DFT results

Within HSE06, a (11-20)-oriented film of CaLa2Ir (slab thickness of about 8 Å, indexed in the ordered cell, Ca atoms nearest the surface replaced with Ba) is found to have a computed band gap of 0.0 eV.

Within HSE06, a (110)-oriented film of Sn3AsTe2 (slab thickness of about 12 Å, indexed in the ordered cell, Sn atoms nearest the surface replaced with Hf) is found to have a computed band gap of 0.2 eV.

The (10-10) facet of hexagonal Mg3Sc3Pd2Au in P-62m (d_slab = 18.7 Å) was studied in LDA (remark: doubtful: it includes the strain energy of another functional's geometry), where its surface energy equals 1.3 J/m2.

Within MS-PBEl, the (100) facet of tetragonal SrRhSn in P4/nmm (d_slab = 13.4 Å) is found to have a density of states within about 0.2 eV of the Fermi level of 0.614 states/eV per atom.

rhombohedral Pt2CuIn4 in R-3m was studied in PBEsol, where its bulk modulus equals 97 GPa.

A two-dimensional (2D) nanosheet of MnPt3O8 was studied in r²SCAN+rVV10, where its electron affinity equals 5.8 eV.

Experiment gives NiPt (P4/mmm) a formation enthalpy of -19 kJ/mol (298 K, calorimetry). Within PET-OMat-S (machine-learned potential), NiPt in P2/m is found to have a formation energy of -0.1 eV/atom.

orthorhombic HfTi5NbN7 in Imm2 was studied in mBEEF (remark: doubtful: it includes the strain energy of another functional's geometry), where its formation energy equals -1.7 eV/atom.

A neutral P vacancy (site 4 of 6) in Ga4P3As in Pm (32-atom cell, from the pure elements) was studied in SevenNet-l3i5 (machine-learned potential), where its formation energy equals 2.7 eV.

Within HSE06, neutral H at an interstitial site (H(i)) in hexagonal MgAu6Ag in P-6m2 (supercell size: 24 atoms) is found to have a density of states within about 0.4 eV of the Fermi level of 0.247 states/eV per atom.

Within HSE12s, the (10-10) facet of rhombohedral NaN3 (d_slab = 6.3 Å) is found to have an electron affinity of 2.4 eV.

rhombohedral CdAlSbSe in R3m was studied in PBEsol, where its bulk modulus equals 52 GPa.

Within optB88-vdW, the (001) facet of tetragonal Ag8Al in I4/mmm (d_slab = 8.1 Å) is found to have a work function of 4.3 eV.

A neutral missing Mo atom (V(Mo)) in orthorhombic MoRh2 in Cmcm (supercell size: 36 atoms) was studied in PBEsol, where its density of states within about 0.4 eV of the Fermi level equals 0.910 states/eV per atom.

The (11-20) surface of InAl4AsSb4 in R3m (4.3 Å film) was studied in LDA, where its ionization energy equals 5.4 eV.

Within PBEsol, tetragonal YPtAu2 in I4/mmm is found to have a lowest optical phonon at the zone centre (negative if imaginary) of 78.28 cm⁻¹.

Neutral O at an interstitial site (O(i)) in tetragonal Ir2CoNiAl4 in P4/mmm (supercell size: 32 atoms) was studied in PBEsol, where its density of states within about 0.4 eV of the Fermi level equals 0.372 states/eV per atom, its spin polarisation near the Fermi level equals 5.97 %, its net spin moment of the cell equals 1.571 μB and its largest spin moment on one atom equals 0.424 μB.

Neutral antisite Ti on the Sn sublattice (Ti(Sn)) in tetragonal TiPt6Sn in P4/mmm (supercell size: 32 atoms) was studied in HSE06, where its density of states within about 0.4 eV of the Fermi level equals 0.261 states/eV per atom.

Within SevenNet-l3i5 (machine-learned potential), monoclinic Ba3Zn2P4 in C2/m is found to have a lowest optical phonon at the zone centre (negative if imaginary) of 56.19 cm⁻¹.

Experimentally, Ga2Se3 (Cc) has a = 6.66 Å (diffraction structure determination, on the paper's own axes). Within r2SCAN, β-Ga2Se3 in Cc is found to have a lattice constant a of 6.723 Å, a lattice constant b of 11.81 Å and a lattice constant c of 6.693 Å.

A Hg dopant on a Cu site (Hg(Cu)) (site 1 of 2) in luzonite (Cu3AsS4) (sublattice concentration 1/15) was studied in PBEsol, where its substitution energy equals 0.8 eV.

Within MS1, neutral antisite Si on the Cu sublattice (Si(Cu)) in monoclinic Ba3Cu2Si4 in C2/m (supercell size: 27 atoms) is found to have a density of states within about 0.4 eV of the Fermi level of 0.432 states/eV per atom.

Au substituting for Ta in AlB2-type TaB2 in P6/mmm (1 in 24) was studied in r²SCAN+SOC, where its density of states within about 0.4 eV of the Fermi level equals 0.292 states/eV per atom.

The (11-20) facet of rhombohedral Mg2YPd4Al in R-3m (d_slab = 6.8 Å) was studied in HISS (remark: doubtful: it includes the strain energy of another functional's geometry), where its surface energy equals 1.1 J/m2.

monoclinic GaS in C2/m was studied in TASK, where its mean electron effective mass equals 0.84 m_e.

In the lab, CdTe (Fm-3m) shows a bulk modulus of 68.7 GPa (6-coordinate, high-pressure phase). rock-salt CdTe in Fm-3m was studied in PBEsol, where its bulk modulus equals 57 GPa.

Neutral antisite Ag on the La sublattice (Ag(La)) (14-fold site) in orthorhombic Mg5La6Ag in Cmmm (36-atom simulation cell, with respect to the elemental phases) was studied in PBEsol, where its formation energy equals 0.8 eV.

CoPt in I41/amd was studied in EAM (force field), where its bulk modulus equals 243 GPa.

Within MACE-MPA-0 (machine-learned potential), cubic Mg3CuO4 in Pm-3m is found to have a volume of 10 Å³/atom.

The (110) facet of beta′-AgCd (d_slab = 14.1 Å) was studied in LDA (remark: doubtful), where its density of states within about 0.2 eV of the Fermi level equals 0.293 states/eV per atom.

Within PET-OMat-S (machine-learned potential), triclinic Ga7CuTe9 in P1 (close dopant pair) (remark: doubtful: the cells may differ in a second way, such as a distortion that only some of them made, so their differences needn't come from the stated change) is found to have an interaction energy of the pair (negative for attraction) of -1.765 eV.

Within SCAN, Bi4Ta2O11 in P-1 (remark: doubtful: it includes the strain energy of another functional's geometry) is found to have a formation energy of -2.1 eV/atom.